formula	symmetry	system	expt.	theory	remark	result
SnGeSc₂S₅	R3m, #160	-	-	rVV10	-	incompressibility 31 GPa
Cs2Na2HgAs2	R-3m	-	-	r²SCAN	doubtful	hole effective mass m<sub>h</sub>* harmonically averaged over directions 1.528 m_e
Pb<sub>2</sub>TlRbCl<sub>6</sub>	R3	-	-	WC	-	hole effective mass m<sub>h</sub>* harmonically averaged over directions 0.437 m_e
Al5P2As2Sb	Imm2	at 2 GPa	-	r²SCAN	without LO-TO splitting	highest Γ-point phonon frequency 446 cm-1
NbAu<sub>3</sub>Se<sub>4</sub>	P-43m	-	-	HSE06	-	incompressibility 32 GPa
PtCoY<sub>2</sub>B	P4/mmm	+1.5% (110) biaxial strain	-	r²SCAN	-	strain along the (110) plane normal -1.357 %
CoNi3	I4/mmm	-	CoNi3 (alloy, Fm-3m): ordered moment 1.9 μB (for Co, neutron diffuse scattering)	PBEsol+SOC	-	mean density of states in a window of roughly ±0.2 eV centred on E<sub>F</sub> 1.308 states/eV per atom; highest spin magnetic moment among all atomic sites 1.708 Bohr magnetons; largest orbital moment magnitude on any atom 0.081 Bohr magnetons
ZnPbSe<sub>2</sub>	Cm	-	-	r2SCAN+SOC	-	E<sub>form</sub> -0.58 eV per atom
CuIrTi	Cmcm	-	-	HSE06	-	E<sub>form</sub> -0.55 eV per atom
monoclinic CsK₂RbAu₂P₂	Pm, #6	(001)-plane biaxial strain: -2%	-	r²SCAN	-	theoretical energy gap 1.13 eV
Nb<sub>4</sub>Ta<sub>3</sub>	I4/mmm	-0.8% (001) biaxial strain	-	MS-B86bl	-	mean density of states in a window of roughly ±0.2 eV centred on E<sub>F</sub> 1.451 states/eV per atom; energy relative to the unstrained structure 1.521 meV/atom; avg. in-plane stress (+ = tension) -1.648 GPa
ZrHfGe<sub>2</sub>O<sub>8</sub>	I-4m2	-	-	GGA-PBEsol	-	atomic volume 11.7 Å³ per atom
AlB2-type YB2	P6/mmm	-	volume 11.98 Å³/atom (diffraction)	r²SCAN	-	atomic volume 12.1 Å³ per atom
ZnAu<sub>2</sub>SiTe<sub>4</sub>	I-42m	-	-	GGA-PBEsol	-	atomic volume 28.8 Å³ per atom
PdGe<sub>2</sub>	Pnnm	-	-	HSE06	-	mean density of states in a window of roughly ±0.2 eV centred on E<sub>F</sub> 0.307 states/eV per atom
SnPbIn<sub>2</sub>K<sub>2</sub>	P4mm	-	-	MACE-MPA-0 (machine-learned potential)	-	atomic volume 36.0 Å³ per atom
AlGa<sub>5</sub>P<sub>2</sub>As<sub>4</sub>	R3	-	-	GFN1-xTB (tight binding)	-	incompressibility 56 GPa
B2 RuV	-	+2% (110) biaxial strain	-	LDA	-	mean density of states in a window of roughly ±0.2 eV centred on E<sub>F</sub> 1.749 states/eV per atom; ⟨v<sub>F</sub>⟩ 2.821 10⁵ m/s
TiV4W	F-43m	+2% biaxial strain in the (001) plane, other dimensions held	-	HSE06	-	theoretical energy gap 0.00 eV
InSrO<sub>6</sub>I	P312	-	-	GGA-PBEsol	-	atomic volume 14.8 Å³ per atom
PdTiB	P-3m1	-	-	r²SCAN	-	mean density of states in a window of roughly ±0.2 eV centred on E<sub>F</sub> 0.369 states/eV per atom; unscreened plasma energy averaged over polarisation directions 5.119 eV; free-carrier plasma energy in the ab plane 6.130 eV; bare c-axis plasma frequency ω<sub>p</sub>,c 1.854 eV; product of resistivity and electron mean free path, averaged over directions 11.27 10⁻¹⁶ Ω m²; ρλ figure of merit for basal-plane transport 7.892 10⁻¹⁶ Ω m²
Ga<sub>2</sub>NAs	P3m1	-	-	r²SCAN	-	lattice constant a 3.598 angstrom; unit-cell parameter c 11.89 angstrom; D<sub>calc</sub> 5.692 g/cc; mean nearest-neighbor separation 2.112 angstrom
Ga<sub>3</sub>In<sub>4</sub>As<sub>7</sub>	R3m	-	-	PET-OMAD-S (machine-learned potential)	-	softest optical mode frequency at q = 0 (negative if unstable) 25.98 cm-1; mean κ<sub>lat</sub> (T = 300 K) 11.14 W/(m·K); lattice thermal conductivity perpendicular to the c axis at room temperature 12.13 W/(m·K); κ<sub>L</sub>,c(300 K) 9.162 W/(m·K); isotropic average of the lattice thermal conductivity tensor at room temperature in the absence of isotopic disorder 11.19 W/(m·K)
YAgS2	C2	-	-	GGA-PBEsol	-	softest optical mode frequency at q = 0 (negative if unstable) 53.20 cm-1; average electronic part of the relative permittivity 8.134; mean long-wavelength refractive index 2.852
Cu4Si2Te5S	Cm	-	-	PET-OMat-S (machine-learned potential)	-	E<sub>form</sub> -0.10 eV per atom
ZnCd<sub>2</sub>O<sub>3</sub>	Cc	-	-	HSE06	-	theoretical energy gap 1.26 eV
stannite ZnCu<sub>2</sub>GeSe<sub>4</sub>	I-42m	+5.4% [001]/[100] shear strain	-	GGA-PBEsol	-	softest optical mode frequency at q = 0 (negative if unstable) 57.82 cm-1
Ag<sub>2</sub>PtPd	F222	-	-	HISS	-	theoretical energy gap 0.00 eV
Ag<sub>2</sub>PdTi<sub>3</sub>	P4/mmm	-	-	HSE06	doubtful: it includes the strain energy of another functional's geometry	E<sub>form</sub> -0.15 eV per atom
Mg2As2S4BrCl	Cm	-	-	B3LYP+SOC	-	theoretical energy gap 2.46 eV
Ba<sub>2</sub>GeTe<sub>2</sub>F<sub>2</sub>	P-4m2	-	-	BLYP	-	softest optical mode frequency at q = 0 (negative if unstable) 37.99 cm-1
ordered HfS₀.₅Se₀.₅Te	Imm2	-	-	MACE-MPA-0 (machine-learned potential)	-	atomic volume 29.0 Å³ per atom